Rb2ZrI3Br3 in R-3m, at 1 GPa by r2SCAN meta-GGA => volume per atom 37.4 Å³ per atom
UAu2Ge2 in I4/mmm by r2SCAN meta-GGA (remark: not the ground state) => volume per atom 20.0 Å³ per atom
CoSe in I4/m by MACE-MPA-0 (machine-learned potential) => volume per atom 16.5 Å³ per atom [measured: CoSe (P63/mmc): volume 15.12 Å³/atom (diffraction)]
IrCo2AgAl4 in C2 by MACE-MPA-0 (machine-learned potential) => volume per atom 13.3 Å³ per atom
Pb2SnHg2S5 in R3m by DFT (PBEsol) => volume per atom 23.0 Å³ per atom
Co3Pd5 in P4/mmm by DFT (PBEsol) => volume per atom 13.2 Å³ per atom
Zr5TaRu8Ga2 in P2/m, ε_biax = +0.8% in the (100) plane by HSE06 hybrid DFT => volume per atom 16.1 Å³ per atom
rock-salt RbF in Fm-3m, -2% uniaxial strain along [110] by DFT (PBEsol) => volume per atom 21.9 Å³ per atom [measured: unstrained RbF (Fm-3m): volume 22.43 Å³/atom (diffraction)]
Mn3Co5 in Pmm2, ε_biax = +4.5% in the (001) plane by MEAM (force field) => volume per atom 11.8 Å³ per atom
K2TiWN4 in I-4 by r2SCAN meta-GGA => volume per atom 17.4 Å³ per atom
C10H6Cl2AuI4N2 in P-1, ε_biax = -3% in the (001) plane by rVV10 => volume per atom 17.3 Å³ per atom
C6H2F4O2 in P2_1/c, at 0.5 GPa by rVV10 => volume per atom 10.1 Å³ per atom
ordered YSc1.5Ga0.5N3 in Pm by r2SCAN meta-GGA => volume per atom 12.2 Å³ per atom
Co4N3 in I4/mmm by SevenNet-l3i5 (machine-learned potential) => volume per atom 8.7 Å³ per atom
CaF2 in P6_3/mmc, at 4 GPa by HSE06 hybrid DFT => volume per atom 11.7 Å³ per atom [measured: CaF2 (Fm-3m) at ambient pressure: volume 13.59 Å³/atom (diffraction)]
ZrSnSe2Te2 in P-3m1, ε_biax = +3% in the (0001) plane by rev-vdW-DF2 => volume per atom 30.1 Å³ per atom
Sc2Pd6B in Fm-3m by DFT-LDA => volume per atom 14.2 Å³ per atom
LiGaCl4 in I-4 by HSE06 hybrid DFT => volume per atom 29.4 Å³ per atom
MoNi5 in P-62m, at 20 GPa by DFT (PBEsol) => volume per atom 10.3 Å³ per atom
SrFeCr2O8 in P-3m1, under uniaxial strain of -1% in the [11-20] direction by r2SCAN meta-GGA => volume per atom 14.2 Å³ per atom
Ge8SiC7 in P3m1, at 1.5 GPa by rev-vdW-DF2 => volume per atom 13.4 Å³ per atom
stannite Cu2CdSnS4, under uniaxial strain of -0.5% in the [100] direction by MACE-MPA-0+D3(BJ) (machine-learned potential) => volume per atom 20.8 Å³ per atom
Sc2IrNi2Pt in C2/c by r2SCAN+rVV10 => volume per atom 15.0 Å³ per atom
ScTi2N3 in P-3m1 by HSE03 => volume per atom 9.9 Å³ per atom
AuAlTi2O6 in P4/mmm, at 9 GPa by MACE-MPA-0 (machine-learned potential) => volume per atom 10.5 Å³ per atom
MgHg3Se4 in C2/m by HSE06 hybrid DFT => volume per atom 24.7 Å³ per atom
Au2AgSb in P4/mmm by r2SCAN meta-GGA => volume per atom 19.4 Å³ per atom
SnSi4C3Ge2 in Imm2, ε_biax = +0.5% in the (100) plane by rev-vdW-DF2 => volume per atom 16.3 Å³ per atom
Pd4NiCuSn2 in Pmmm by DFT (PBEsol) => volume per atom 14.8 Å³ per atom
Ag7Ge in Fm-3m, ε_biax = +1% in the (001) plane by SOGGA => volume per atom 16.5 Å³ per atom
thortveitite-type Sc2Ge2O7 by DFT (PBEsol) => volume per atom 12.4 Å³ per atom
TaNb2MoS8 in P-6m2, +4.5% uniaxial strain along [1-100] by r2SCAN+D3(BJ) => volume per atom 19.6 Å³ per atom